Computed values

rSCAN predicts that the ordered Ga0.4Al0.6(010) surface (Immm) (6.2 Å slab) (remark: doubtful: the k-mesh, or the interpolation on it, may be too coarse) has a DOS within ~0.2 eV of EF of 0.228 states/eV per atom. PBE gives ordered Cs0.5Rb0.5F (R-3m) a volume per atom of 26.1 Å³ per atom. PBE predicts that the Fe3Ni4(001) surface (C2/m) (17.4 Å slab) has a DOS within ~0.2 eV of EF of 0.992 states/eV per atom, a spin polarisation near the Fermi level of -65.60 % and a maximum local spin moment of 2.678 μB. PBE gives a neutral O vacancy (next to 2 Zr) in ordered BaZr0.5Ti0.5O3 (P4mm) (30-atom simulation cell, with respect to the elemental phases) a defect formation enthalpy ΔHf of 6.53 eV. BLYP gives the ordered NaCl0.6Br0.4(100) surface (C2/m) (18.2 Å slab) (remark: doubtful: it includes the strain energy of another functional's geometry) a γ_surf of 0.15 J/m^2. MS2 predicts that a neutral Te vacancy (3-fold site) in a sheet of Sb2SSeTe (20-atom supercell) (remark: doubtful) has an E_vac − E_VBM of 5.01 eV. r2SCAN predicts that Pb on the Al site (next to 1 As and 3 Sb) in ordered Ga0.5Al0.5As0.25Sb0.75 (Pm) (25% Pb doping) has a unit-cell parameter a of 7.067 Å, a cell parameter along the b axis of 4.304 Å, a length of lattice vector c of 7.538 Å, a mean dopant–neighbour distance over the 4 closest atoms of 2.882 Å and a volumetric strain based on volume per atom of 4.411 %. RPBE predicts that the HfWTe8(100) surface (P422) (19.8 Å slab) has a DOS within ~0.2 eV of EF of 0.570 states/eV per atom. PBEsol gives bismuth oxyselenide (I4/mmm) a formation energy of -1.01 eV atom⁻¹. Experimentally, it has a formation enthalpy of -438 kJ/mol (give or take 0.035, at 298 K, from decomposition pressures). MACE-MPA-0 (machine-learned potential) predicts that B on the Si site in WSiC2 (R3m) (1 out of 7) has a ΔE_sub of 1.03 eV. PBE+D3(BJ) predicts that a two-dimensional (2D) nanosheet of ordered MgI1.25Br0.75 (Cm) (number of layers: 1) has a calculated smallest direct gap of 3.705 eV. PBEsol predicts that ordered Hf0.25Zr0.5Ti0.25O2 (Pm) has a formation energy of -3.31 eV atom⁻¹. SevenNet-l3i5 (machine-learned potential) predicts that Ga2Al2GeO8 (C2/m) (remark: without LO-TO splitting) has a highest phonon wavenumber at q = 0 (without LO–TO splitting) of 797 cm⁻¹. HSE06@PBE predicts that the ordered PbSe0.8Te0.2(100) surface (C2/m) (12.6 Å slab) has an E_vac − E_VBM of 4.89 eV. LDA gives the PdNi(10-10) surface (R-3m) (5.4 Å slab) a total magnetic moment per atom of 0.56 μB/atom. PBEsol predicts that the (010) surface of alpha-HGaO2 (Pnma) (4.5 Å film) has a calculated smallest direct gap of 2.787 eV. When HGaO2 (α, Pnma) is measured, the optical gap is 5.27 eV (direct allowed transition, sol-gel dip-coated film on quartz, UV-VIS absorption).